Computed values

Formula	Symmetry	System	Method	Remark	Resistivity at 300 K [μΩ cm]	measured
TaSiC2	R-3m	-	DFT (PBEsol)	-	16.7	-
kotulskite (PdTe)	P6_3/mmc	under biaxial strain of -0.75% in the (0001) plane	DFT (PBEsol)	-	22.1	unstrained PdTe (NiAs-type hexagonal, P63/mmc): resistivity = 61.7 μΩ cm (single crystal, 300 K, four-probe resistivity)
Na	Im-3m	+1.12% shear, axes [110] and [001]	DFT (PBEsol)	-	3.6	unstrained Na (bcc, Im-3m): resistivity = 4.75 μΩ cm
CrB-type NbB	-	-	DFT (PBEsol)	-	9.0	resistivity = 64.5 μΩ cm (CrB type, 298 K)
rock-salt YAs	Fm-3m	-4.5% biaxial strain in the (001) plane	DFT (r2SCAN)	-	22.6	-
Al4Sr	I4/mmm	-	DFT (r2SCAN)	-	23.3	-
AlB2-type VB2	-	+4.5% shear, axes [0001] and [11-20]	DFT (r2SCAN)	-	8.5	unstrained VB2 (AlB2 type, P6/mmm): resistivity = 23 μΩ cm
InAgAu2	P3m1	-	DFT (r2SCAN)	-	14.9	-
Pt	Fm-3m	-	DFT (PBEsol)	-	8.3	resistivity = 10 μΩ cm (293 K)
fcc Ca	-	-	DFT (r2SCAN)	doubtful	5.9	resistivity = 3.5 μΩ cm (293 K)
AlB2-type NbB2	P6/mmm	pressure: 2 GPa	DFT (r2SCAN)	-	9.4	NbB2 (hexagonal, P6/mmm) at ambient pressure: resistivity = 32 μΩ cm
Nb2CGa MAX phase	P63/mmc	-	DFT (PBEsol)	-	21.1	-
CaF2-type Al2Pt	-	at the lattice parameters of PtGa2	DFT (r2SCAN)	-	7.1	-
hexagonal ReB2	P6_3/mmc	ε = +1% along [0001], all other strain components zero	DFT (r2SCAN)	-	6.4	-
B2 RhMg	-	-	DFT (r2SCAN)	-	4.3	-
VMoC2	P-3m1	-	DFT (r2SCAN)	-	45.7	-
rock-salt ScSb	Fm-3m	-	DFT (r2SCAN)	-	16.5	-
Nb2Ta	I4/mmm	-	DFT (PBEsol)	-	17.8	-
NiW3	Pm-3m	-	DFT (r2SCAN)	-	15.1	-
Ru3Rh	P-6m2	-	DFT (r2SCAN)	-	8.8	-
sudburyite (PdSb)	-	-	DFT (PBEsol)	-	14.5	-
L12 Al3Lu	-	-	DFT (r2SCAN)	-	7.0	-
rock-salt ScS	-	-	DFT (r2SCAN)	-	34.1	resistivity = 20 μΩ cm (300 K)
Hf	Fm-3m	-	DFT (r2SCAN)	-	30.2	Hf (hcp, P63/mmc): resistivity = 35.1 μΩ cm (298 K)
NbWC2	P-6m2	at the lattice parameters of TaNbC2	DFT (PBEsol)	-	30.3	-
AlB2-type MgB2	P6/mmm	pressure: 10 GPa	DFT (PBEsol)	-	4.6	MgB2 (AlB2 type, P6/mmm) at ambient pressure: resistivity = 8 μΩ cm (273 K)
AlRu	P-6m2	-	DFT (PBEsol)	-	6.1	AlRu (Pm-3m): resistivity = 14.3 μΩ cm (polycrystal, 300 K, van der Pauw)
Mo3Nb	P4/mmm	-	DFT (PBEsol)	-	4.5	-
B2 CuPd	Pm-3m	pressure: 10 GPa	DFT (PBEsol)	-	3.9	CuPd (Pm-3m) at ambient pressure: resistivity = 5.48 μΩ cm (polycrystal, 295 K, resistometry)
TiTaAl2	P4/mmm	-	DFT (PBEsol)	-	16.2	-
shandite Sn2Ni3S2	-	-2.4% uniaxial deformation along [0001]	DFT (PBEsol)	-	39.9	unstrained Sn2Ni3S2 (R-3m): resistivity = 40 μΩ cm (polycrystal, 98% dense, 300 K, Linseis LSR3-800)
AlAg	P6_3/mmc	-	DFT (PBEsol)	doubtful	9.7	-